We ran r²SCAN+rVV10 on L12 ScGa3 (Pm-3m) and found that its V/N is 16.7 Å³ per atom. In the lab, ScGa3 (Pm-3m) shows a volume of 17.17 Å³/atom (diffraction).
We ran PET-MAD-S 1.6 (machine-learned potential) on W2Si3Ge (Amm2) (under biaxial strain of +2.4% in the (001) plane) and found that its V/N is 14.3 Å³ per atom.
When CaNiSi2O6 (C2/c) is calculated with hybrid DFT (HSE06), the calculated electronic band gap is 5.71 eV.
When HfTi4N5 (R-3m) (+1.5% uniaxial strain along [11-20]) is calculated with DFT (PBE), the average Poisson strain is -0.346 %.
When Cd2Bi2O7 (Fd-3m) is calculated with DFT-LDA (remark: doubtful: it includes the strain energy of another functional's geometry), the formation energy per atom is -1.17 eV/atom.
We ran PW91 on InGaN2 (R3m) (-1% uniaxial strain parallel to [0001]) and found that its calculated electronic band gap is 0.38 eV. In experiments on In0.5Ga0.5N (alloy, wurtzite, P63mc), the band gap is 1.75 eV (film, 295 K, optical absorption).
When RbF (Fm-3m) is calculated with MACE-MPA-0+D3(BJ) (machine-learned potential), the V/N is 22.4 Å³ per atom. When it is measured, the volume is 22.43 Å³/atom (diffraction).
When rutile GeO2 (P4_2/mnm) (+2% uniaxial strain parallel to [001]) is calculated with DFT (PBE), the V/N is 9.9 Å³ per atom. In experiments on unstrained GeO2 (P42/mnm), the volume is 9.22 Å³/atom (diffraction).
We ran DFT-LDA on graphite (C) (P6_3/mmc) (under biaxial strain of +2% in the (0001) plane) (remark: without LO-TO splitting) and found that its highest-frequency Γ mode without LO–TO splitting is 1468 cm^-1. In the lab, unstrained C (hexagonal graphite, P63/mmc) shows a highest zone-centre phonon of 1588 cm⁻¹ (infrared spectroscopy).
We ran WC on cubic ReO3 (Pm-3m) (under biaxial strain of +0.5% in the (110) plane) and found that its mean Fermi velocity ⟨vF⟩ is 8.705 10⁵ m/s, its strain energy is 0.951 meV/atom and its mean in-plane stress (negative in compression) is 2.262 GPa.
When Pb2HfTiO6 (P4mm) (at 10 GPa) is calculated with DFT (PBE), the relative volume change is -7.148 %.
We ran DFT (PBE) on Ti4MoCN4 (Imm2) (+1.5% uniaxial strain parallel to [010]) and found that its lattice constant a is 3.006 Å, its cell length b is 4.334 Å, its unit-cell parameter c is 15.17 Å, its density is 5.973 g/cm³, its mean NN distance is 2.123 Å and its min. Mo–1NN distance is 2.160 Å.